DFT results

Al4PtCoRu2 (110) surface [P4/mmm], 6.3 Å film; DFT (PBEsol); N(E) within ~0.2 eV of E_F: 0.805 states/eV per atom
chromium gallium carbide MAX phase, N_C defect, 25% N; DFT (r2SCAN); N(E) within ~0.4 eV of E_F: 0.897 states/eV per atom
MgCdSSe [P3m1]; DFT (r2SCAN); atomic volume: 25.8 Å³ per atom
AgLi2Na2Cl3Br2 [Imm2]; DFT (PBEsol); average nearest-neighbor distance around Li (CN = 6): 2.723 Å
In4CdAs4S (11-20) surface [R3m], 8.7 Å film; r²SCAN+D3(BJ) (remark: doubtful: it includes the strain energy of another functional's geometry); surface formation energy: 0.63 J m-2
disilicon dinitride oxide (010) surface [Cmc2_1], 8.3 Å film; DFT (LDA); VBM depth below vacuum: 6.83 eV
Zr2Ti3N5 [C2/m], (001) surface, 9.8 Å film; DFT (PBE) (remark: doubtful: it includes the strain energy of another functional's geometry); surface formation energy: 1.82 J m-2
SnNi3 [Pmmn]; DFT (r2SCAN) (remark: doubtful: it includes the strain energy of another functional's geometry); formation energy: -0.12 eV atom⁻¹; vs expt.: SnNi3 (P63/mmc): formation enthalpy = -93.8 kJ/mol